First-principles data

We ran r2SCAN meta-GGA on Hf2Ta6N9 [P-6m2, no. 187] and found that its formation energy is -1.28 eV per atom.
Experiment gives TaS2 (P63/mmc) a formation enthalpy of -354 kJ/mol (powder, Kubaschewski's thermochemical tables). We ran r2SCAN+rVV10 on 2H-TaS2 [P63/mmc] (no spin) and found that its formation energy is -1.20 eV per atom.
When PbY2F8 [C2/m, no. 12] is calculated with r2SCAN+rVV10, the formation energy is -4.00 eV per atom.
Experiment gives CaO2 (tetragonal, I4/mmm) a formation enthalpy of -659 kJ/mol, or -2.28 eV/atom. We ran r2SCAN+rVV10 on CaO2 [C2/c, no. 15] and found that its formation energy is -2.22 eV per atom.
We ran r2SCAN+rVV10 on RbIn9As8Te2 [I-4m2, no. 119] and found that its formation energy is -0.46 eV per atom.
We ran HSE06 hybrid DFT on Ga4(P2O7)3 [P21212, no. 18] and found that its formation energy is -2.19 eV per atom.
When Y3InAs2Te2 [P3m1, no. 156] is calculated with r2SCAN meta-GGA, the formation energy is -1.46 eV per atom.
When zircon-type YAsO4 [I41/amd] is calculated with r2SCAN meta-GGA, the formation energy is -2.61 eV per atom.
Experiment gives SnO2 (rutile, P42/mnm) a formation enthalpy of -138.8 kcal/mol. When anatase-type SnO2 is calculated with HSE06 hybrid DFT, the formation energy is -1.62 eV per atom.
We ran r2SCAN meta-GGA on Pt3CuSn6 [P-3m1, no. 164] (without spin polarization) and found that its formation energy is -0.24 eV per atom.
When Al3TaN4 [P3m1, no. 156] is calculated with r2SCAN meta-GGA, the formation energy is -1.42 eV per atom.
We ran r2SCAN+rVV10 on Ca2Sc2O5 [R-3m, no. 166] and found that its formation energy is -3.57 eV per atom.
We ran r2SCANh on HfPtGe [P63mc] and found that its formation energy is -1.10 eV per atom.
We ran r2SCAN meta-GGA on CeCoGa [Pnma] and found that its formation energy is -0.43 eV per atom.
We ran r2SCAN+rVV10 on CsIr2B2 [I4/mmm, no. 139] and found that its formation energy is -0.26 eV per atom.
When TlHo2(AsO4)3 [C2/c] is calculated with r2SCAN+rVV10, the formation energy is -2.21 eV per atom.
We ran r2SCAN+rVV10 on BaAuC4 [P6/mmm, no. 191] and found that its formation energy is -0.30 eV per atom.
We ran HSE06 hybrid DFT on MgGeV2O8 [C2/m, no. 12] and found that its formation energy is -2.27 eV per atom.
In the lab, La2WO6 (phase not stated) shows a formation enthalpy of -2807 kJ/mol. We ran HSE06 hybrid DFT on La2WO6 [P212121] and found that its formation energy is -3.10 eV per atom.
When B17PN18 [P-6m2, no. 187] is calculated with HSE06+D3, the formation energy is -1.25 eV per atom.
As measured, GaAs (F-43m) has a formation enthalpy of -17 kcal/mol (298 K). We ran r2SCAN meta-GGA on 6H-GaAs [P63mc, no. 186] and found that its formation energy is -0.45 eV per atom.
When NaMo2O5 [P-1, no. 2] is calculated with r2SCAN meta-GGA, the formation energy is -2.03 eV per atom.
We ran r2SCAN meta-GGA on BiHf17Ti6O48 [Cm, no. 8] and found that its formation energy is -3.53 eV per atom.
We ran r2SCAN+rVV10 on GdBi15Te15Se16S [P1, no. 1] and found that its formation energy is -0.36 eV per atom.
We ran r2SCAN meta-GGA on Sc16SnSi15O56 [R-3c, no. 167] and found that its formation energy is -3.32 eV per atom.
We ran r2SCAN meta-GGA on Li2CaO2 [Pnma, no. 62] and found that its formation energy is -2.36 eV per atom.
We ran r2SCAN meta-GGA on HgZr4N3 [P63/mmc] (no spin) and found that its formation energy is -1.47 eV per atom.
We ran r2SCAN+rVV10 on ZrSe3 [P21/m, no. 11] and found that its formation energy is -1.24 eV per atom.
We ran r2SCAN meta-GGA on Ti3Ga2Sn [Immm, no. 71] and found that its formation energy is -0.42 eV per atom.
We ran r2SCAN+rVV10 on Zr4P2Te3 [P-3m1] and found that its formation energy is -1.29 eV per atom.
When ScCo4Si2 [P42/mnm, no. 136] is calculated with r2SCAN meta-GGA, the formation energy is -0.45 eV per atom.
When B3C3N2 [P-6m2, no. 187] is calculated with r2SCAN meta-GGA, the formation energy is -0.59 eV per atom.